Formula & Symmetry & System & Functional & Remark & Result & measured \\
\hline
BiCdClO2 & P21/m & geometry from r2SCAN plus rVV10 nonlocal correlation & CAM-B3LYP & - & theoretical direct gap Eg^dir 7.20 eV & - \\
erbium(III) phosphate & I41/amd & - & LDA & without LO-TO splitting & highest optical phonon frequency at Γ 1072 cm⁻¹ & highest zone-centre phonon 1058 cm⁻¹ (295 K, micro-Raman) \\
monoclinic gallium monotelluride & C2/m & - & revPBE+D3 & - & cell volume per atom 28.8 Å³/atom & volume 29.94 Å³/atom (diffraction) \\
CsInTe2 & C2/c & on the r2SCAN+rVV10 structure & HISS & - & theoretical direct gap Eg^dir 2.62 eV & - \\
wurtzite cadmium(II) selenide & - & - & r2SCAN+rVV10 & - & static dielectric constant ε0 9.6 & static permittivity 10 (300 K) \\
BSb & F-43m & on the r2SCAN structure & r2SCAN0 & - & theoretical direct gap Eg^dir 4.25 eV & - \\
chalcopyrite silver aluminium diselenide & - & - & optB86b-vdW & - & heat of formation -0.59 eV/atom & - \\
hauerite (manganese disulphide) & Pa-3 & - & HSE06 & - & lattice parameter a 6.106 Å & a = 6.101 Å (single crystal, single-crystal X-ray diffraction) \\
tetragonal thallium monosulfide & I4/mcm & - & rev-vdW-DF2 & - & theoretical bandgap energy 0.31 eV & band gap 0.9 eV \\
β-strontium carbodiimide & - & - & r2SCAN-L & - & lattice parameter a 3.967 Å; lattice constant c 15.064 Å & a = 3.973, c = 15.028 Å (293 K, diffraction) \\
monoclinic WO2 & P21/c & - & PBE & - & cell volume per atom 11.3 Å³/atom & volume 11.09 Å³/atom (diffraction) \\
chalcopyrite silver gallium disulfide & I-42d & - & AM05 & without LO-TO splitting & highest optical phonon frequency at Γ 347 cm⁻¹ & highest zone-centre phonon 368 cm⁻¹ (a transverse E mode) \\
matlockite-type strontium chloride fluoride & P4/nmm & - & MS2 & - & heat of formation -3.34 eV/atom & - \\
filled skutterudite P12PrRu4 & - & - & HSE06 & - & cell volume per atom 15.2 Å³/atom & - \\
orthorhombic gadolinium ferrite & - & - & HSEsol & the highest polar mode's & ωTO(Γ) 557 cm⁻¹ & - \\
α-aluminium oxide hydroxide & - & - & HSEsol & - & isotropic shear modulus 128 GPa; Young's modulus of a randomly oriented polycrystal 306 GPa; Poisson's ratio of a randomly oriented polycrystal 0.197; elastic stiffness coefficient c11 367 GPa; elastic stiffness coefficient c12 99.9 GPa; elastic stiffness coefficient c13 84.1 GPa & shear modulus 117.2 GPa (by Brillouin spectroscopy, on a single crystal) \\
T′-neodymium copper oxide & - & - & PBE & - & cell volume per atom 14.0 Å³/atom & volume 13.53 Å³/atom (diffraction) \\
Sc2Al & P63/mmc & - & vdW-DF3-opt2 & - & m_spin(Sc) 0.00 μB & - \\
rhombohedral B4C & R-3m & - & HSEsol & - & cell volume per atom 7.2 Å³/atom & - \\
zircon-type terbium(III) phosphate & - & - & PBE & - & static dielectric constant ε0 9.3 & static permittivity 8.5 (ceramic, microwave frequency) \\
Ba2ZnWO6 & Fm-3m & on the r2SCAN structure & QSGW with the vertex & - & theoretical direct gap Eg^dir 5.51 eV & - \\
cubic zinc telluride & - & - & r2SCAN+D3 & - & optical dielectric constant 7.83 & electronic permittivity 7.3 (optical dielectric constant) \\
cubic spinel zinc gallium oxide & - & - & PBEsol & - & lattice parameter a 8.339 Å & a = 8.34 Å (H1_1 (spinel type), diffraction) \\
A15 Nb3Pb & Pm-3n & - & HSE06+D3 & - & net magnetic moment μ 0.17 μB per atom & - \\
1T-titanium(IV) selenide & - & - & PBE0 & - & elastic stiffness coefficient c33 4.1 GPa; elastic stiffness coefficient c44 2.2 GPa; elastic stiffness coefficient c66 46.1 GPa & C33 39 GPa (trigonal, single crystal, inelastic neutron scattering), C44 14.3 GPa (trigonal, single crystal, inelastic neutron scattering), C66 39 GPa (trigonal, single crystal, inelastic neutron scattering) \\
Zn4Si2O7(OH)2·H2O & Imm2 & - & r2SCANh & - & heat of formation -1.91 eV/atom & formation enthalpy -3865 kJ/mol for Zn4Si2H4O10 (298.15 K, melt solution calorimetry) \\
Ni2ZrAl intermetallic & Fm-3m & - & r2SCAN & - & cell volume per atom 14.1 Å³/atom & - \\
chromium(III) oxide chloride & Pmmn & - & r2SCAN+U+rVV10 & - & lattice parameter a 3.190 Å; b lattice parameter 3.858 Å; lattice constant c 7.706 Å & a = 3.179 Å (on the paper's own axes) \\
Heusler Ni2MnSn & Fm-3m & - & vdW-DF2 & - & net magnetic moment μ 1.02 μB per atom & saturation moment per atom 1.012 μB (saturation magnetisation) \\
wurtzite AlN & P63mc & - & r2SCAN+rVV10 & - & lattice parameter a 3.103 Å; lattice constant c 4.972 Å & a = 3.11, c = 4.98 Å (2H) \\
hcp holmium & - & - & vdW-DF-cx & - & elastic stiffness coefficient c33 92.6 GPa; elastic stiffness coefficient c44 27.5 GPa; elastic stiffness coefficient c66 27.4 GPa & C33 80.15 GPa (α, hcp, single crystal, 300 K, adiabatic), C44 25.9 GPa (single crystal) \\
neodymium nickel boride (Nd3Ni13B2) & P6/mmm & - & r2SCANh & - & lattice parameter a 5.018 Å; lattice constant c 10.780 Å & a = 5.005, c = 10.904 Å (hexagonal, X-ray diffraction) \\